Simulation summary

[HSE] H2Sb2ZrO6 in P-3m1: calculated energy gap = 4.85 eV
[GGA-PBE] rutile ruthenium oxide: volume per atom = 10.7 Å^3/atom [measured: volume 10.45 Å³/atom (diffraction)]
[GFN1-xTB (tight binding)] WSSe in P-3m1: lowest optical phonon frequency at Γ (imaginary shown as negative) = 22.91 1/cm
[PET-OMat-S (machine-learned potential)] In₂Ni₃Sb₂ in Cm, #8, +3% isotropic strain within the (010) plane: volume per atom = 18.7 Å^3/atom
[GGA-PBE] ordered Mg₀.₅Zn₀.₅O in P3m1, #156: formation energy = -2.05 eV per atom
[DFT-LDA] zinc-blende Sn₀.₅Ge₀.₅, -0.5% isotropic strain within the (110) plane: volume per atom = 28.0 Å^3/atom
[r²SCAN] β-trigermanium tetranitride in P6₃/m, #176, biaxially strained by +2.4% in the (0001) plane, cell otherwise fixed (remark: doubtful): reciprocal of the direction-averaged inverse hole effective mass = 3.295 mₑ
[GFN1-xTB (tight binding)] wurtzite InP in P63mc, -2% biaxial strain in the (11-20) plane: total energy per atom referenced to zero strain = 7.646 meV/atom, mean in-plane stress (negative in compression) = -2.293 GPa
[GGA-PBEsol] ordered InTe₀.₅Se₀.₅ in P4/mmm, #123: formation energy = -0.15 eV per atom
[GGA-PBE] Pb2ZrSnO6 in R3m, -2.25% uniaxial strain along [0001]: total energy per atom referenced to zero strain = 3.870 meV/atom, applied uniaxial stress (σ > 0 for tension) = -3.523 GPa
[r²SCAN] PbCr₇O₁₂ in R3̄, #148: magnetic moment per atom = 1.00 Bohr magnetons per atom
[GGA-PBEsol] MoSeTe, ultrathin sheet: VBM depth below vacuum = 5.07 eV
[GGA-PBEsol] Ga₃AsP₂O₁₂ in C2, #5, -0.8% isotropic strain within the (100) plane: total energy per atom referenced to zero strain = 0.410 meV/atom, mean in-plane stress (negative in compression) = -0.591 GPa
[PET-OMAD-S (machine-learned potential)] diamond-cubic germanium: compression modulus = 63 GPa [measured: bulk modulus 76.8 GPa]
[GGA-PBE] InZr₂C MAX phase: average DOS within approximately ±0.2 eV of the Fermi level = 0.284 states/eV per atom
[r²SCAN] ordered MoSe₁.₅Te₀.₅ in P3m1, #156, +0.75% isotropic strain within the (0001) plane: calculated Eg^dir = 1.067 eV [measured: MoSe1.5Te0.5 (alloy, P63/mmc): optical gap 1.42 eV (1 layer, photoluminescence peak)]
[GGA-PBE] indium monoarsenide in C2/m, #12, constrained to the InSb lattice: calculated energy gap = 0.00 eV [measured: unstrained InAs (cubic, F-43m): band gap 0.35 eV (293 K)]
[PBE+D3(BJ)] Ga₄N₃Cl₃, ultrathin sheet, -2% uniaxial strain along the shortest lattice vector: electron effective mass = 0.40 mₑ
[PBE+D3(BJ)] Mo₂SSe₂Te in P3m1, #156, +1% isotropic strain within the (0001) plane: volume per atom = 20.4 Å^3/atom
[GGA-PBEsol] InGa4AlN6 in Cm, +1% biaxial strain in the (010) plane: maximum distance from Ga to its first-shell neighbors = 2.018 Å, strain along the (010) plane normal = -0.637 %
[WC] rock-salt aluminium antimonide in Fm3̄m, #225: average DOS within approximately ±0.2 eV of the Fermi level = 0.548 states/eV per atom, Fermi velocity averaged over the Fermi surface = 8.817 10⁵ m/s
[GFN1-xTB (tight binding)] bcc metallic silver: volume per atom = 19.0 Å^3/atom [measured: Ag (Fm-3m): volume 17.05 Å³/atom (293 K, diffraction)]
[PET-OMAD-S+D3(BJ) (machine-learned potential)] HgSr₂B₂O₆ in R3̄m, #166: volume per atom = 12.6 Å^3/atom
[GGA-PBE] ZnMgGeO₄ in I2₁2₁2₁, #24, uniaxial strain ε = +1.2% along [010]: total energy per atom referenced to zero strain = 0.274 meV/atom, applied uniaxial stress (σ > 0 for tension) = 0.667 GPa
[HSE06@PBE] boron orthophosphate in I222, #23: calculated energy gap = 7.97 eV
[GGA-PBEsol] EuGeN₂ in P3m1, #156: formation energy = -0.45 eV per atom
[GGA-PBE] ZrHfSrEuO₆ in F4̄3m, #216, 2 GPa: volume per atom = 14.1 Å^3/atom
[HSE06@PBE] AlBa₃As₃ in Cmce, #64, +0.75% [010]/[001] shear strain: calculated Eg^dir = 1.306 eV
[GGA-PBEsol] Mn3Co3Pt2 in P4mm, +1% biaxial strain in the (001) plane (remark: not the ground state): calculated energy gap = 0.00 eV
[GGA-PBEsol] MnCoPtPd in Pmmm, on the lattice of MnCoPtNi: magnetic moment per atom = 1.08 Bohr magnetons per atom
[HSE06@PBE] SiGeN2O in P21, +2% biaxial strain in the (100) plane, other dimensions held: calculated Eg^dir = 5.013 eV
[r²SCAN] Pt2Ru2GeSi3 in Pm, -3% biaxial strain in the (001) plane: length of lattice vector a = 5.499 Å, unit cell dimension b = 3.104 Å, unit-cell edge length c = 6.564 Å, density ρ = 11.10 g/cm^3, average nearest-neighbor distance = 2.403 Å, shortest Si nearest-neighbour distance = 2.375 Å